According to PET-OMAD-S+D3(BJ) (machine-learned potential), In₂AlAsSb₂ [Imm2, No. 44] ((100) biaxial strain, ε = +1.2%) has an energy relative to the unstrained cell of 2.430 meV/atom and a mean in-plane stress, positive in tension of 1.125 GPa.
At the revTPSS level, CSi₃O₈ [C2/m, No. 12] shows an energy of formation of -1.8 eV per atom.
According to PBEsol, GaAlPSb [Pmm2, No. 25] has a volume of 24 Å³ per atom.
In experiments on unstrained Ni (Fm-3m), the ordered moment is 0.62 μB (for Ni, neutron scattering). According to SCAN, fcc nickel (uniaxial [001] strain of +0.8%) has a density of states within about 0.2 eV of the Fermi level of 1.183 states/eV per atom, a mean Fermi velocity of 3.633 10⁵ m/s, a spin polarisation near the Fermi level of -76.23 %, a largest spin moment on one atom of 0.763 μB, an energy relative to the unstrained cell of 0.194 meV/atom and a uniaxial stress, positive in tension of 1.325 GPa.
According to PBE+D3(BJ), tungsten(VI) sulfide [P6/mmm, No. 191] has a volume of 27 Å³ per atom.
At the WC level, Mn₂AuAl [Pmmm, No. 47] ((001) biaxial strain, ε = +1.5%) shows a net moment of 1.5 μB per atom.
According to PW91, a 2D sheet of gallium monotelluride (in-plane uniaxial ε = +6%, ⊥ shortest lattice translation, other dimensions kept constant) has an ionization potential of 5.3 eV.
In the lab, NiS (P63/mmc) shows a formation enthalpy of -92.8 kJ/mol, or -0.481 eV/atom (NiAs type, 298 K). At the PBE level, alpha-NiS [P63/mmc] (remark: doubtful: it includes the strain energy of another functional's geometry) shows an energy of formation of -0.3 eV per atom.
Measurements on unstrained ZnSe (wurtzite, P63mc) find a = 3.98, c = 6.53 Å and a density of 5.26 g/cm³ (300 K). According to PBEsol, 2H-zinc monoselenide (uniaxial [0001] strain of +0.5%) has a lattice constant a of 3.968 Å, a lattice constant c of 6.563 Å, a density of 5.356 g/cm³, a mean distance to the nearest neighbour of 2.438 Å, a shortest distance from Se to its first shell of neighbours of 2.438 Å and a longest distance from Se to its first shell of neighbours of 2.447 Å.
According to PBEsol, Ti₃NbCo₈ [R3m, No. 160] has a computed band gap of 0.0 eV.
At the TPSS level, ordered W₀.₂₅Mo₀.₇₅S₂ [Imm2, No. 44] ((010) biaxial strain, ε = +1.6%) shows a mean electron mass of 0.63 electron masses.
At the SevenNet-0 (machine-learned potential) level, W₃GeSi₅ [Fmm2, No. 42] (under an applied pressure of 2.5 GPa) shows a volume of 14 Å³ per atom.
According to PBE, Pb₂TiMnO₆ [P4/mmm, No. 123] ((001) biaxial strain, ε = -1%) has a density of states within about 0.2 eV of the Fermi level of 0.139 states/eV per atom, a spin polarisation near the Fermi level of 92.65 %, a largest spin moment on one atom of 2.702 μB, an energy relative to the unstrained cell of 2.391 meV/atom and a mean in-plane stress, positive in tension of -3.039 GPa.
At the PBE level, YHF [F4̄3m, No. 216] (remark: without LO-TO splitting) shows a top optical phonon of 922 cm⁻¹.
In the lab, Fe (Im-3m) shows a Poisson's ratio of 0.293 (bcc) and a longitudinal speed of sound of 5957 m/s, or 5.957 km/s (293 K). According to r2SCAN, bcc elemental iron [Im3̄m, No. 229] (remark: doubtful) has a Poisson's ratio (Hill average) of 0.326 and a longitudinal speed of sound in a polycrystal of 5.858 km/s.
Measurements on unstrained ZrO2 (Pca21) find a volume of 11.28 Å³/atom (diffraction). According to rigid-ion Morse (force field), zirconium(IV) oxide [Pca2₁, No. 29] ((100) biaxial strain, ε = -1.2%) has a volume of 11 Å³ per atom.
Experimentally, HfNiSn (F-43m) has a volume of 18.77 Å³/atom (diffraction). At the optB88-vdW level, half-Heusler HfNiSn [F-43m] shows a volume of 19 Å³ per atom.
According to optB88-vdW, Pb3ZrTi2O9 [Pmm2] (+1.6% biaxial strain in the (001) plane) has a computed band gap of 2.1 eV.
At the r²SCAN+rVV10 level, MgSn₃O₄ [P4mm, No. 99] shows a mean electron mass of 0.48 electron masses.
At the vdW-DF-cx level, Zr₂NbN₃ [Immm, No. 71] shows an energy of formation of -1.9 eV per atom.
At the r2SCAN level, a 2D sheet of platinum disulphide (biaxial in-plane strain ε = +1%) shows an energy relative to the unstrained cell of 2.606 meV/atom and a mean in-plane stress, positive in tension of 1.200 N/m.
According to PBE0@PBE, Sr₃CdF₈ [Pm3̄m, No. 221] has a computed band gap of 7.7 eV.
At the PBE+U level, Rb₃NiF₅ [P4/mbm, No. 127] shows a net moment of 0.2 μB per atom.
According to r2SCAN, NbWTaSi6 [I4mm] has an energy of formation of -0.4 eV per atom.